We ran HSE06 on carbon nitride (I-42m) and found that its calculated E_gap is 4.31 eV.
We ran HSE06 on WSeBr4 (Cc) and found that its calculated E_gap is 1.87 eV.
When thoria (Fm-3m) is calculated with DD-r2SCANH with spin-orbit coupling, the calculated E_gap is 6.91 eV. In experiments on it, the band gap is 5.4 eV (fluorite (cubic), single crystal, spectroscopic ellipsometry).
When Hf2Zr2CN3 (R-3m) is calculated with PBEsol, the calculated E_gap is 0.00 eV.
We ran G0W0 with spin-orbit coupling on NaBiS2 (Fd-3m) and found that its calculated E_gap is 1.91 eV. In the lab, NaBiS2 (alloy, Fm-3m) shows a band gap of 1.4 eV (nanostructure, optical absorption).
When Sr2ZnN2 (I4/mmm) is calculated with HSE06, the calculated E_gap is 1.69 eV.
We ran r2SCAN+rVV10 on KBa4Ta3S12 (P1) and found that its calculated E_gap is 3.09 eV.
We ran G0W0 with spin-orbit coupling on BaAl2TeI6 (P-1) and found that its calculated E_gap is 4.81 eV.
When Rb2CdTiO4 (I-4) is calculated with HSE06, the calculated E_gap is 4.55 eV.
When BaHgTiSe4 (Ama2) is calculated with HSE06, the calculated E_gap is 2.76 eV.
We ran r²SCAN on ZrMoB2 (Amm2) and found that its calculated E_gap is 0.00 eV.
When BWO (I-42m) is calculated with r2SCAN+rVV10, the calculated E_gap is 3.27 eV.
When Al2Ge2O7 (C2/m) is calculated with HSE06, the calculated E_gap is 5.74 eV.
When TlRa2NbO6 (Fm-3m) is calculated with DD-RSH-CAM with spin-orbit coupling, the calculated E_gap is 4.33 eV.
When Rb4Bi2O5 (P2_1/m) is calculated with DD-r2SCANH with spin-orbit coupling, the calculated E_gap is 4.42 eV.
When Li2PdGe (Fm-3m) is calculated with r²SCAN, the calculated E_gap is 0.00 eV.
We ran r2SCAN+rVV10 on Li2CeBr2Cl4 (C2/m) (no spin) and found that its calculated E_gap is 1.15 eV.
We ran r²SCAN on Li5Ca9(BO3)7F2 (P1) and found that its calculated E_gap is 4.90 eV.
We ran r²SCAN on kagome CoSn and found that its calculated E_gap is 0.00 eV. Experiment gives it a band gap of 0 eV (metallic, no gap).
We ran r²SCAN on LaPd2Be2C (I4/mmm) and found that its calculated E_gap is 0.00 eV.
When PrGaO3 (Pnma) is calculated with r²SCAN (remark: 4f levels left out), the calculated E_gap is 4.50 eV.
We ran HSE06 on Rb2PtBr4 (P4/mmm) and found that its calculated E_gap is 2.88 eV.
When Ra2BiNbO6 (R-3) is calculated with HSE06, the calculated E_gap is 3.36 eV.
When NaReP2 (P6_3/mmc) is calculated with HSE06, the calculated E_gap is 1.50 eV.
We ran r2SCAN+rVV10 on RbNbS3 (P6_3mc) and found that its calculated E_gap is 0.38 eV.
We ran r²SCAN on LuIrAl (Pnma) and found that its calculated E_gap is 0.00 eV.
When tritin tetroxide (Pccn) is calculated with HSE06, the calculated E_gap is 2.74 eV. Experimentally, Sn3O4 (phase not stated) has a band gap of 2.9 eV (approximate value).
When RbK2As (Fm-3m) is calculated with HSE06, the calculated E_gap is 1.48 eV.
When Ca2Pd2Al (Immm) is calculated with r²SCAN, the calculated E_gap is 0.00 eV.
When AlRhO3 (P63/mmc) is calculated with GW (G0W0 from r2SCAN), the calculated E_gap is 3.54 eV.
We ran HSE06 on KMn4As3 (R-3m) and found that its calculated E_gap is 0.55 eV.
When Li10Ti2Si3O15 (Cmc2_1) is calculated with HSE06, the calculated E_gap is 5.49 eV.